## ordered GaSe0.5S0.5 [P3m1, no. 156]
PBE+D3(BJ) results
cell volume per atom: 22.9 Å³/atom

## CsRbZrF6 [P-3m1, no. 164], +1.5% uniaxial strain along [1-100], other dimensions held
PBEsol results
theoretical lowest direct band-gap energy E_dir: 6.954 eV

## Ca2SbPO6 [Fm-3m, no. 225], at 8 GPa
PBE results
unit-cell parameter a: 7.743 Å
crystal density: 4.706 g/cm3
average distance from each atom to its closest neighbor: 1.963 Å
smallest first-neighbour distance of antimony: 2.161 Å
largest Sb–ligand distance in the first coordination shell: 2.161 Å
volume change: -4.564 %

## SrZrO2Br2 [P4mm]
PBE+D3(BJ) results
wavenumber of the lowest-lying optical phonon at the Brillouin zone centre (negative if imaginary): -52.94 cm^-1

## Tl6SiGeF14 [Cmmm, no. 65], at 6 GPa
r2SCAN results
cell volume per atom: 14.9 Å³/atom

## Rb2Sn2O3 [R-3m, no. 166]
r2SCAN results
wavenumber of the lowest-lying optical phonon at the Brillouin zone centre (negative if imaginary): 58.55 cm^-1

## MgZrTa2O8 [Cm, no. 8]
PBE results
smallest first-neighbour distance of magnesium: 2.055 Å
largest Mg–ligand distance in the first coordination shell: 2.282 Å

## ordered W0.25Mo0.75S2 [Pmm2, no. 25]
PBE results
hole effective mass (harmonic mean over directions): 0.733 m0

## CsCl-type RuGa
PW91 results
cell volume per atom: 13.9 Å³/atom
experimental value: volume = 13.64 Å³/atom (diffraction)

## ordered CdS0.8Se0.2 [Cm, no. 8], +2% biaxial strain in the (010) plane
r2SCAN results
conduction-band effective mass: 0.13 m0

## Sn2CGe [P3m1]
MACE-MPA-0 (machine-learned potential) results
elastic tensor component C44: 22.86 GPa

## BaB2VO6 [R-3, no. 148]
PBE+U results
cell volume per atom: 12.3 Å³/atom